Simulation summary

[r²SCAN+rVV10] NbScGe2 (Pmn21, No. 31): mean E_vac for a set of vacancies = 1.77 eV
[DFT-r2SCAN] Cs2Mg5B12F48 (P-1, No. 2): shear modulus = 5 GPa, elastic modulus (E) = 12 GPa
[a learned potential, harmonic, on a structure that the potential relaxed and DFT didn't] Hf2B2O7 (Pnma): MLIP-predicted lowest ω_opt(Γ) (< 0 if imaginary) = 82 1/cm, highest Γ-point phonon frequency without LO-TO splitting (machine-learning potential) = 1143 1/cm, MLIP-predicted frequency of the softest cell-doubling mode (negative for an unstable mode) = 52 1/cm, most negative phonon frequency (MLIP, 0 if no imaginary modes) = 0 1/cm, phonon ω_max (MLIP) = 1226 1/cm, average phonon frequency from a machine-learning interatomic potential = 530 1/cm
[RPBE] Pt5FeMn2 (P4/mmm, No. 123), (112) surface plane: RPBE adsorption energy of O = 0.23 eV
[DFT-HSE06] TiZnNa2O4 (Pc, No. 7): calculated electronic band gap = 5.24 eV
[r²SCAN+rVV10] Ta2Sr2O7 (Cmc21, No. 36): mean atomic volume = 13.8 A^3/atom; vs measured: volume = 13.84 Å³/atom (diffraction)
[DFT-HSE06] Fe2GeSi (P4/mmm): calculated electronic band gap = 0.00 eV
[DFT-r2SCAN] beta′-MoO3, (10-2) surface plane: surface formation energy = 0.65 J m⁻²
[DFT-r2SCAN] La4ON3 (Pm-3m, No. 221): density ρ = 7.00 g/cm³, atomisation energy per atom = 6.08 eV atom⁻¹, density of states at the Fermi level = 0.20 per eV per atom
[DFT-HSE06] SnS (Ama2, No. 40): calculated E_g (direct) = 1.35 eV, calculated electronic band gap E_g with SOC included = 0.68 eV; vs measured: SnS (Pnma): band gap = 1.01 eV (powder, diffuse reflectance spectroscopy); SnS (orthorhombic, Pnma): smallest direct gap = 1.3 eV (bulk)
[DFT-r2SCAN] Ti22N29 (C2/m, No. 12): formation enthalpy = -1.66 eV atom⁻¹
[r²SCAN+rVV10] Sc3K3Te2Se4 (P-3m1, No. 164), (01-11) surface plane: surface formation energy = 0.57 J m⁻²